DFT results

B1WC run on trigonal Ba3O2Se (space group P-3m1, No. 164), at the lattice parameters of Ba3O2S finished: calculated bandgap = 2.37 eV
HSE12s run on hexagonal mercuric oxide (HgO) (space group P63mc, No. 186), at the lattice parameters of CdO finished: calculated bandgap = 0.00 eV; vs measured: unstrained HgO (Pnma): band gap 2.2 eV
GFN1-xTB (tight binding) run on 2H-indium arsenide, ε_biax = -3% in the (0001) plane finished: V/N = 27.1 Å3/atom; vs measured: unstrained InAs (F-43m): volume 27.79 Å³/atom (diffraction)
DFT-HSE06 run on rhombohedral GaIn3Cd2O8 (space group R-3m, No. 166) finished: calculated minimum direct band gap = 2.599 eV
DFT-r2SCAN run on tetragonal OsAgCsO4 (space group I-4, No. 82), at the lattice parameters of CsNaOsO4 (remark: without LO-TO splitting) finished: highest-frequency Γ mode without LO–TO splitting = 869 cm-1
DFT-PBEsol run on AlB3P4 (space group R3m) (remark: without LO-TO splitting) finished: highest-frequency Γ mode without LO–TO splitting = 769 cm-1
PET-OMat-S (machine-learned potential) run on Zr3CoNi2Al3 (space group P-62m) finished: ΔHf = -0.62 eV per atom
DFT-r2SCAN run on tetragonal AlNi6Zr (space group P4/mmm, No. 123), pressure: 8 GPa finished: lowest zone-centre optic mode frequency (negative when imaginary) = 151.8 cm-1
AM05 run on orthorhombic PdCs2F3Cl (space group Amm2, No. 38) finished: V/N = 26.1 Å3/atom
r2SCAN+D3(BJ)-ATM run on rhombohedral HfLu2MgO6 (space group R-3, No. 148) finished: harmonic mean of the directional hole effective masses = 3.315 m₀
DFT-r2SCAN run on tetragonal SrB2C2 (space group I4/mcm, No. 140) finished: harmonic mean of the directional hole effective masses = 0.517 m₀, maximum zone-centre phonon frequency ω_max of the modelled cell = 1249 cm-1
MS-PBEl run on ZnTiF6 (space group Fm-3m), +1.5% biaxial strain in the (001) plane finished: V/N = 15.5 Å3/atom
DFT-r2SCAN run on tetragonal MgAg2I4 (space group P-42m, No. 111) finished: harmonic mean of the directional hole effective masses = 0.720 m₀
DFT-PBEsol run on monoclinic BaMg2SbBi (space group Cm, No. 8) finished: V/N = 32.5 Å3/atom
DFT-HSE06 run on layered perovskite MgRb2F4, uniaxial strain ∥ [100]: +2% finished: calculated bandgap = 8.40 eV
WC run on tetragonal CdPtW (space group P4/nmm, No. 129), ε_biax = -1.5% in the (001) plane finished: density of states within about 0.2 eV of the Fermi energy = 0.421 states/eV per atom
DFT-PBEsol run on IrO2 (space group P42/mnm) finished: phonon resistivity ρph perpendicular to c at T = 300 K = 6.903 micro-ohm cm, phonon-induced electrical resistivity in the c direction at 300 K = 11.08 micro-ohm cm, dimensionless electron–phonon coupling λel-ph = 0.155, electronic mean free path at T = 300 K = 16.46 nm; vs measured: resistivity 28 μΩ cm (rutile, single crystal, in the basal plane, 300 K, resistivity), resistivity 49 μΩ cm (rutile, single crystal, along c, 300 K, resistivity)
DFT (LDA) run on trigonal Cu2Cd2Ca3As4 (space group P-3m1, No. 164) (remark: doubtful: the gap is so narrow that the bands may be crossed or inverted) finished: calculated minimum direct band gap = 0.070 eV
DFT-HSE06 run on tetragonal AgCu2Nb (space group P4/mmm, No. 123) (remark: without LO-TO splitting) finished: highest-frequency Γ mode without LO–TO splitting = 213 cm-1
WC run on Li6PO5I (space group F-43m) finished: ΔHf = -2.26 eV per atom
DFT-PBEsol run on cubic CdMn3Te4 (space group P-43m, No. 215) (remark: not the ground state) finished: bulk modulus = 42 GPa
DFT-r2SCAN run on tetragonal Ag2Ir4Cd5Mg (space group I4/mmm, No. 139) finished: calculated bandgap = 0.00 eV
HSE06+D3(BJ) run on monoclinic Bi3SbTe4Br4 (space group Cm, No. 8) finished: ΔHf = -0.53 eV per atom
DFT-HSE06 run on tetragonal ZrSc4Mg3 (space group P4/mmm, No. 123) finished: calculated bandgap = 0.00 eV
HSE12s+SOC run on hexagonal dititanium nitride (Ti2N) (space group P63/mmc, No. 194) finished: lowest zone-centre optic mode frequency (negative when imaginary) = -63.43 cm-1
LAK run on tetragonal SnCeO4 (space group P4/nmm, No. 129), m/n superlattice, m = 2, n = 2 finished: ΔHf = -2.72 eV per atom
optB86b-vdW run on monoclinic Al4GaInP2As4 (space group Cm, No. 8) finished: calculated minimum direct band gap = 1.550 eV
DFT-PBEsol run on hexagonal AgSr2LiAs2 (space group P-6m2, No. 187) finished: Hill-averaged shear modulus GH = 35.62 GPa, Hill Young's modulus EH = 86.39 GPa, C11 = 118.8 GPa, C12 = 34.83 GPa, C13 = 24.98 GPa
SevenNet-l3i5 (machine-learned potential) run on trigonal Cd2MgS2Te (space group P3m1, No. 156) finished: lowest zone-centre optic mode frequency (negative when imaginary) = 35.63 cm-1
AK13 run on orthorhombic In5PAs3Sb (space group Imm2, No. 44) finished: calculated bandgap = 0.54 eV
PET-OMAD-S (machine-learned potential) run on tetragonal Ga2AgV (space group P4/mmm, No. 123) finished: lowest zone-centre optic mode frequency (negative when imaginary) = 36.63 cm-1
DFT (LDA) run on cubic BaKP (space group F-43m, No. 216) finished: calculated minimum direct band gap = 1.353 eV